Computed values

Task: estimate the PET-OMAD-S+D3(BJ) (machine-learned potential) result for YSeH (P-6m2) (+1.2% uniaxial strain along [11-20]).
Answer: V/N 15.5 Å^3/atom

Task: estimate the PET-MAD-S 1.6 (machine-learned potential) result for ordered Sc$_{0.25}$Ga$_{0.25}$Al$_{0.5}$N (Pm) (+0.75% uniaxial deformation along [010]).
Answer: strain energy per atom 0.512 meV/atom and uniaxial normal stress (compression negative) 1.895 GPa

Q: What does PBE give for VTaO$_{5}$ (Pmn2$_{1}$) (lattice fixed to that of TaNbO$_{5}$)?
A: The mean NN distance is 1.819 Å and the avg. NN distance at the V site (6 neighbors) is 2.009 Å.

Q: What does GW (G0W0 from PBE) give for ordered Ga$_{0.5}$Al$_{0.5}$As (P3m1)?
A: The theoretical energy band gap is 1.55 eV.

Task: estimate the GFN1-xTB (tight binding) result for TiO2 (Fd-3m) (at 4.5 GPa).
Answer: average electron effective mass 1.60 m₀
When TiO2 (anatase, I41/amd) at ambient pressure is measured, the electron mass is 1 m_e (approximate).

Task: estimate the SevenNet-0 (machine-learned potential) result for ordered PdGe$_{0.25}$Si$_{0.75}$ (Pmc2$_{1}$) (remark: doubtful: it relaxed to a cell whose proportions differ from the given one's by over 8%).
Answer: B$_{0}$ 130 GPa

Task: estimate the PET-OMat-S (machine-learned potential) result for Ge$_{3}$Hf$_{3}$N$_{8}$ (Pm) (remark: without LO-TO splitting).
Answer: ω$_{max}$(Γ) 850 cm-1

Q: What does MACE-MPA-0+D3(BJ) (machine-learned potential) give for ordered Ba$_{0.5}$Sr$_{0.5}$ZrO$_{3}$ (P4/mmm) (+0.8% uniaxial deformation along [001])?
A: The V/N is 14.9 Å^3/atom.

Q: What does PBE+D3(BJ) give for Ga$_{3}$Sb$_{3}$Se$_{4}$Te$_{5}$ (Cm)?
A: The electronic density of states near the Fermi level (within about 0.4 eV) is 0.287 states/eV per atom.

Q: What does PBEsol give for In2SiGeO7 (Cm) (+1.6% uniaxial strain along [001], other dimensions held)?
A: The average electron effective mass is 0.29 m₀.

Task: estimate the r²SCAN result for ordered Sn$_{0.125}$Si$_{0.875}$ (P$\bar{4}$m2).
Answer: V/N 21.7 Å^3/atom

Q: What does PBE+D3(BJ) give for Zn$_{2}$NCl (P3m1) (ε$_{biax}$ = +3% in the (0001) plane)?
A: The out-of-plane strain ε$_{⊥}$ for the (0001) orientation is -1.542 %.

Task: estimate the LDA result for diamond-cubic Ge (Fd-3m).
Answer: V/N 21.9 Å^3/atom
In experiments on it, the volume is 22.63 Å³/atom (298 K, diffraction).

Q: What does PBEsol give for Hg$_{2}$SnCdSe$_{4}$ (Pmmm) (ε$_{biax}$ = -4.5% in the (001) plane) (remark: doubtful: the k-mesh, or the interpolation on it, may be too coarse)?
A: The electronic density of states near the Fermi level (within about 0.2 eV) is 0.223 states/eV per atom.

Task: estimate the PBEsol result for a two-dimensional (2D) nanosheet of HgGeTe$_{2}$ (remark: doubtful).
Answer: work function Φ 5.04 eV

Q: What does PBE give for ordered Hf$_{0.5}$Zr$_{1.5}$WN$_{3}$ (P$\bar{3}$m1)?
A: The electronic density of states near the Fermi level (within about 0.4 eV) is 0.405 states/eV per atom.